DFT results

Formula & Space group & Case & Functional & Remark & Result & measured \\
\hline
CaSc2O4 & Fd-3m & - & DFT (PBEsol) & - & formation energy -3.47 eV per atom & - \\
PuSi$_{3}$ & #221 & - & hybrid DFT (HSE06) & not the ground state & net magnetic moment 1.17 μB per atom & - \\
C2H2N2S & Pnma & - & HSE06+D3(BJ) & without LO-TO splitting & highest zone-center phonon frequency 3517 cm⁻¹ & - \\
Nb$_{5}$CuAl$_{4}$ & #123 & +0.8% isotropic strain within the (110) plane & DFT (r2SCAN) & - & lattice constant a 2.802 Å; lattice constant c 20.78 Å; density 6.475 g/cm³; mean distance to the nearest neighbour 2.787 Å; shortest distance from Cu to its first shell of neighbours 2.751 Å; longest distance from Cu to its first shell of neighbours 2.802 Å & - \\
GaAl$_{4}$B$_{3}$N$_{8}$ & #156 & - & rev-vdW-DF2 & - & hole mass (harmonic mean over directions) 0.540 m_e & - \\
Pd$_{5}$Ag$_{2}$Sb & #139 & - & vdW-DF-cx & doubtful: it includes the strain energy of another functional's geometry & formation energy -0.24 eV per atom & - \\
SnTiSe$_{4}$ & #112 & - & DFT (PBEsol) & - & formation energy -0.50 eV per atom & - \\
LuAu$_{2}$ & #191 & [0001] axis strained uniaxially by +1.2% & WC & - & volume 20.4 Å³ per atom & - \\
NbCoCu4 & F-43m & - & hybrid DFT (HSE06) & - & calculated band gap 0.00 eV & - \\
RbTlSc$_{2}$Se$_{4}$ & #187 & - & hybrid DFT (HSE06) & - & density 5.374 g/cm³; mean distance to the nearest neighbour 2.888 Å; lattice constant a 3.986 Å; lattice constant c 15.62 Å; mean distance from the Se site to its 3 nearest neighbours 2.737 Å & - \\
RuCoPtPd & Pmmm & on the lattice of FeCoPtPd & DFT (r2SCAN) & - & net magnetic moment 1.10 μB per atom & - \\
PbZnSe$_{2}$ & #123 & keeping the PbCdSe$_{2}$ lattice & DFT (PBEsol) & - & calculated band gap 0.00 eV & - \\
SrCaPt6Al4 & P6/mmm & - & hybrid DFT (HSE06) & - & shear modulus (Hill average) 75.31 GPa; Young's modulus (Hill average) 191.6 GPa; elastic constant C11 235.3 GPa; elastic constant C12 67.77 GPa; elastic constant C13 100.2 GPa; elastic constant C33 264.3 GPa & - \\
Pb$_{2}$Zn$_{2}$SSe$_{3}$ & #160 & - & DFT (r2SCAN) & - & calculated band gap 0.69 eV & - \\
silicon ditelluride & #205 & [111] axis strained uniaxially by -0.8% & DFT (PBEsol) & - & volume 25.1 Å³ per atom & - \\
MgCl2 & - & sheet, +0.5% biaxial strain in its plane & TASK & doubtful: the result may have an error that comes from the set-up or the analysis & mean electron effective mass 0.70 electron masses & - \\
Au$_{3}$POSe$_{3}$ & #8 & - & DFT (LDA) & - & calculated band gap 0.00 eV & - \\
Sr$_{3}$SnHf$_{2}$O$_{9}$ & #123 & at p = 1.5 GPa & DFT (PBEsol) & doubtful: two programs disagree under PBEsol & hole mass (harmonic mean over directions) 1.313 m_e & - \\
C$_{5}$H$_{4}$N$_{2}$O$_{2}$ & #11 & [010] axis strained uniaxially by -1% & DD-RSH-CAM & - & calculated smallest direct gap 6.601 eV & - \\
luzonite (Cu$_{3}$AsS$_{4}$) & - & +1.2% isotropic strain within the (100) plane & DFT (PBEsol) & - & calculated band gap 0.00 eV & unstrained Cu3AsS4 (I-42m): band gap = 1.2 eV \\
GaAl$_{2}$Bi$_{3}$ & #156 & - & DFT (PBEsol) & - & elastic constant C44 18.76 GPa; Poisson's ratio (Hill average) 0.288; longitudinal speed of sound in a polycrystal 3.302 km/s; transverse speed of sound in a polycrystal 1.801 km/s; elastic Debye temperature 188.5 K & - \\
AgAuBr$_{4}$ & #12 & - & rev-vdW-DF2 & - & median energy of the optical transitions 0.884 eV & - \\
Sb2SSeTe & C2/m, monoclinic & biaxially strained by -1% in the (100) plane & PBEsol+D3 & - & volume 26.4 Å³ per atom & - \\
Ti$_{2}$TaSn & #131 & -2% isotropic strain within the (001) plane & DFT (r2SCAN) & - & calculated band gap 0.00 eV & - \\